Computed values

At the LDA level, AsIn3P2 (P6_3mc) (remark: doubtful: the gap is so narrow that the bands may be inverted) shows an average electron effective mass of 0.02 m_0.
At the PBEsol level, OS3Tl2Y2 (Pm) (under biaxial strain of +2% in the (001) plane) shows an average electron effective mass of 0.67 m_0.
According to LDA, CdSe2Zn (P3m1) has an average electron effective mass of 0.06 m_0.
At the PBEsol level, MnS2Zn (Cm) (under biaxial strain of -0.75% in the (001) plane) (remark: doubtful) shows an average electron effective mass of 2.14 m_0.
At the r2SCAN level, MgSe2Sr (P4/mmm) (remark: doubtful) shows an average electron effective mass of 0.16 m_0.
At the PBEsol level, BeS2SeZn2 (P3m1) shows an average electron effective mass of 0.19 m_0.
At the vdW-DF2 level, WMo2S6 (Cm) (+3% biaxial strain in the (001) plane, other dimensions held) (remark: doubtful) shows an average electron effective mass of 0.59 m_0.
According to PBEsol, GeO4Si (Cc) (under biaxial strain of +0.8% in the (001) plane) has an average electron effective mass of 0.57 m_0.
At the r2SCAN level, CO8Si2Sn (Imm2) shows an average electron effective mass of 0.38 m_0.
At the LDA level, BInN2 (Amm2) shows an average electron effective mass of 0.28 m_0.
According to PBE, O8Si3W (C2) has an average electron effective mass of 3.13 m_0.
At the PBEsol level, wurtzite aluminum nitride (P6_3mc) shows an average electron effective mass of 0.36 m_0.
At the PBE+D3(BJ) level, BiSbTe3 (Pmc21) (-0.8% biaxial strain in the (001) plane) (remark: doubtful: the gap is so narrow that the bands may be inverted) shows an average electron effective mass of 0.21 m_0.
According to PBE, a sheet of SeSn2Te (biaxially strained in plane by +2%) (remark: doubtful) has an average electron effective mass of 0.10 m_0.
According to LDA, lithium indium oxide (LiInO2) (P4/nmm) has an average electron effective mass of 0.42 m_0.
According to PBE+D3(BJ), InAlSe2 (Cm) has an average electron effective mass of 0.33 m_0.
At the PBEsol level, AlBN2 (P-4m2) (+1% biaxial strain in the (110) plane) shows an average electron effective mass of 0.42 m_0.
According to PBEsol, Pb2ZrTiO6 (Pmm2) (-0.8% biaxial strain in the (001) plane) (remark: doubtful) has an average electron effective mass of 1.01 m_0.
According to r2SCAN, hafnium germanate (HfGeO4) (P-4m2) has an average electron effective mass of 0.29 m_0.
According to GLLB-SC, CdTe2Zn (P3m1) has an average electron effective mass of 0.09 m_0.
At the PBE level, AgSe2Y (P3m1) shows an average electron effective mass of 0.16 m_0.
In the lab, unstrained Si (Fd-3m) shows an electron mass of 0.26 mₑ (a conductivity mass). At the PBE level, Si (C2/m) (+3.6% uniaxial strain along [100], other dimensions held) (remark: doubtful) shows an average electron effective mass of 0.27 m_0.
Measurements on SiO2 (amorphous) find an electron mass of 0.5 m_e (film, tunnelling effective mass, thermally grown thin oxide, Fowler-Nordheim tunnelling). At the optB88-vdW level, SiO2 (Pna21) (+2.25% shear strain between [100] and [010]) shows an average electron effective mass of 0.55 m_0.
At the PBEsol level, chromium niobate (CrNbO4) (Cmcm) (in the CrVO4 lattice) shows an average electron effective mass of 0.78 m_0.